Simulation summary

compound & symmetry & case & functional & remark & result & experiment \\
\hline
Co1 Mn2 Ni1 & P4/mmm, #123 & - & r2SCAN meta-GGA & - & net moment 2.27 μB/atom & - \\
NiAs-type chromium antimonide & P6$_3$/mmc, #194 & initial space group P63/mmc & r2SCAN meta-GGA & doubtful: it includes the strain energy of another functional's geometry & energy of formation -0.10 eV/atom & formation enthalpy = -5.999 kJ/mol (powder, 298 K, high-temperature direct synthesis calorimetry) \\
Bi3 Se1 Te2 & P3m1, #156 & - & PBE+D3(BJ) & - & volume 32.0 Å³/atom & - \\
Na$_3$N (sodium nitride) & P6$_3$/mmc, #194 & - & GGA-PBEsol & - & density 2.137 g/cm³; mean distance to the nearest neighbour 2.494 Å; lattice constant a 4.391 Å; lattice constant c 7.724 Å; mean distance from the N site to its 11 nearest neighbours 2.717 Å & - \\